First-principles data

Hf6N2O [P-31m] was studied in PBEsol (remark: without LO-TO splitting), where its highest-frequency Γ mode without LO–TO splitting equals 532 1/cm. tetragonal SnAg₂MgS₄ [#111] was studied in SevenNet-l3i5 (machine-learned potential) (remark: without LO-TO splitting), where its highest-frequency Γ mode without LO–TO splitting equals 313 1/cm. Within PBEsol, orthorhombic Zr₂CaTeO₈ [#65] ((001) plane strained biaxially by -1.5%) (remark: without LO-TO splitting) is found to have a highest-frequency Γ mode without LO–TO splitting of 798 1/cm. Within HISS, cubic SnPdScMg [#216] (remark: without LO-TO splitting) is found to have a highest-frequency Γ mode without LO–TO splitting of 236 1/cm. monoclinic Ga₃Mg₆Si₂Ge [#5] ((001) plane strained biaxially by -0.8%) was studied in PBEsol (remark: without LO-TO splitting), where its highest-frequency Γ mode without LO–TO splitting equals 338 1/cm. orthorhombic FeCrB₂ [#38] was studied in HSE06 (remark: doubtful; without LO-TO splitting), where its highest-frequency Γ mode without LO–TO splitting equals 711 1/cm. Within rVV10, orthorhombic BrCl [#63] ((100) plane strained biaxially by -0.5%) (remark: doubtful: it relaxed to a cell whose proportions differ from the given one's by over 8%; without LO-TO splitting) is found to have a highest-frequency Γ mode without LO–TO splitting of 261 1/cm. hexagonal TlLa₂RbSe₄ [#187] (using the RbY₂TlSe₄ cell parameters) was studied in PBEsol (remark: without LO-TO splitting), where its highest-frequency Γ mode without LO–TO splitting equals 212 1/cm. Within EAM (force field), tetragonal AgAuTi₄ [#123] (remark: doubtful: it relaxed to a cell whose proportions differ from the given one's by over 8%; without LO-TO splitting) is found to have a highest-frequency Γ mode without LO–TO splitting of 249 1/cm. VMo [Fd-3m] was studied in HSE03 (remark: without LO-TO splitting), where its highest-frequency Γ mode without LO–TO splitting equals 312 1/cm. Within HSE06, orthorhombic Sr₃BaH₄As₄ [#44] (remark: without LO-TO splitting) is found to have a highest-frequency Γ mode without LO–TO splitting of 2268 1/cm. Within rVV10, 4H-SnSe₂ [#186] (remark: without LO-TO splitting) is found to have a highest-frequency Γ mode without LO–TO splitting of 225 1/cm. Within N12, rhombohedral Au₂NiSr [#160] (remark: without LO-TO splitting) is found to have a highest-frequency Γ mode without LO–TO splitting of 187 1/cm. tetragonal HfBaLi₂O₄ [#121] (using the Li₂BaTiO₄ cell parameters) was studied in PBEsol (remark: without LO-TO splitting), where its highest-frequency Γ mode without LO–TO splitting equals 694 1/cm. Within MACE-MPA-0 (machine-learned potential), tetragonal SnRuBa₂O₆ [#123] (remark: without LO-TO splitting) is found to have a highest-frequency Γ mode without LO–TO splitting of 615 1/cm. double perovskite Ba2ScNbO6 [Fm-3m] was studied in PBEsol (remark: without LO-TO splitting), where its highest-frequency Γ mode without LO–TO splitting equals 793 1/cm. Within PBEsol, cubic SnIrHfLi [#216] (remark: without LO-TO splitting) is found to have a highest-frequency Γ mode without LO–TO splitting of 394 1/cm. Within PBEsol, CoAg4Sn [C2/m] (remark: without LO-TO splitting) is found to have a highest-frequency Γ mode without LO–TO splitting of 195 1/cm. Within PET-OMat-S (machine-learned potential), tetragonal Co₂ZrCa [#123] (using the CaZrIr₂ cell parameters) (remark: without LO-TO splitting) is found to have a highest-frequency Γ mode without LO–TO splitting of 210 1/cm. Within r2SCAN, AlB2-type MgB₂ ([112̄0] axis strained uniaxially by +1.5%) (remark: without LO-TO splitting) is found to have a highest-frequency Γ mode without LO–TO splitting of 705 1/cm. Within PBEsol, TiSi2-type Al₂Ru ((100) plane strained biaxially by +1%) (remark: without LO-TO splitting) is found to have a highest-frequency Γ mode without LO–TO splitting of 461 1/cm. Within PBEsol0, Sc2In2AlN5 [R3m] (remark: without LO-TO splitting) is found to have a highest-frequency Γ mode without LO–TO splitting of 711 1/cm. Within rVV10, monoclinic In₂Sb₂SeSTe₄ [#10] (remark: without LO-TO splitting) is found to have a highest-frequency Γ mode without LO–TO splitting of 171 1/cm. Within HSE06, tetragonal MnPdLaGe₂ [#119] ((110) plane strained biaxially by -1%) (remark: without LO-TO splitting) is found to have a highest-frequency Γ mode without LO–TO splitting of 238 1/cm. cubic MgTi₃C [#221] (using the Ti₃AlC cell parameters) was studied in r2SCAN (remark: without LO-TO splitting), where its highest-frequency Γ mode without LO–TO splitting equals 698 1/cm. Within PET-MAD-S 1.6 (machine-learned potential), trigonal SnInZnMg [#156] (remark: without LO-TO splitting) is found to have a highest-frequency Γ mode without LO–TO splitting of 212 1/cm. Within PBEsol, hexagonal ZnTi₄C₂S [#187] (remark: without LO-TO splitting) is found to have a highest-frequency Γ mode without LO–TO splitting of 641 1/cm. Within HSE06, tetragonal AuIn₃As₄ [#121] (remark: without LO-TO splitting) is found to have a highest-frequency Γ mode without LO–TO splitting of 213 1/cm. In2O3 [R-3] (+2.25% shear strain between [11-20] and [1-100]) was studied in r2SCAN (remark: without LO-TO splitting), where its highest-frequency Γ mode without LO–TO splitting equals 611 1/cm. In the lab, unstrained In2O3 (cubic bixbyite, Ia-3) shows a highest zone-centre phonon of 628 cm⁻¹ (powder, 300 K, Raman scattering). orthorhombic Zn₃MgO₄ [#47] was studied in PBEsol (remark: without LO-TO splitting), where its highest-frequency Γ mode without LO–TO splitting equals 504 1/cm. MgHg2Te3 [Imm2] (at 6 GPa) was studied in LDA (remark: without LO-TO splitting), where its highest-frequency Γ mode without LO–TO splitting equals 315 1/cm. Within r2SCAN, tetragonal In₅CuS₄Se₄ [#111] (remark: without LO-TO splitting) is found to have a highest-frequency Γ mode without LO–TO splitting of 323 1/cm.